First-principles data

Formula; Symmetry; System; Method; Result; expt.
LiAgTiO3; R3c; -; HSE06 hybrid DFT; volume 11.0 Å³ per atom; -
tetragonal CoAl5Te3O18; P4_2nm; -; r2SCAN meta-GGA; formation energy -2.18 eV per atom; -
rhombohedral Sb2TeSeS; R3m; -; r2SCAN+rVV10; "density 5.72 g/cm³; cohesive energy 3.00 eV/atom"; -
orthorhombic MgTi10WO24 (magnesium titanium tungsten oxide); Immm; -; HSE06 hybrid DFT; volume 10.4 Å³ per atom; -
monoclinic Bi2Ge2O7; P2_1/c; -; r2SCAN meta-GGA; formation energy -1.58 eV per atom; -
rhombohedral Pb2Bi7Se (lead bismuth selenide); R3m; -; r2SCAN+rVV10, from the optical spectrum; plasma energy of the free electrons 2.37 eV; -
LiSnBi2Sb; R-3m; -; HSE06, intrinsic part, bands filled at 300 K; "spin Hall conductivity in HSE06 300 ħ/e S/cm; spin Hall conductivity in HSE06 with the spin along its own flow 124 ħ/e S/cm"; -
O'3-NaNiO2; -; -; r2SCAN meta-GGA; volume 9.8 Å³ per atom; volume 9.98 Å³/atom (diffraction)
cubic ZnO (zinc oxide); F-43m; temperature: 300; Boltzmann equation in the hybrid HSE06; "mean lattice thermal conductivity at 300 K by the Boltzmann equation in HSE06 59.68 W/(m K); lattice thermal conductivity in its worst direction at 300 K by the Boltzmann equation in HSE06 59.68 W/(m K); ratio of the best direction's lattice thermal conductivity to the worst's at 300 K by the Boltzmann equation in HSE06 1.00; mean width of the phonons, as a share of their frequency, at 300 K by the Boltzmann equation in HSE06 0.82 %; share of the lattice thermal conductivity that is tunnelling between modes at 300 K by the Boltzmann equation in HSE06 0.66 %"; ZnO (wurtzite, P63mc): thermal conductivity 0.54 W/(cm K) (300 K)
GeSiC2; P-4m2; start: r²SCAN; GW (G₀W₀@r2SCAN); calculated band gap 2.55 eV; -
orthorhombic Sr3Ti3O8 (strontium titanium oxide); Pmmm; double counting: following, bands: r2scan, kelvin: 600, wavelength: 633; r2SCAN+DMFT at 600 K with no U on the anions, paramagnetic; energy of the lowest plasmon by DMFT, for the best-conducting or the mean polarisation 1.95 eV; -
GeSiB7As7; Pmm2; (101) surface; r2SCAN meta-GGA; surface energy 1.36 J/m²; -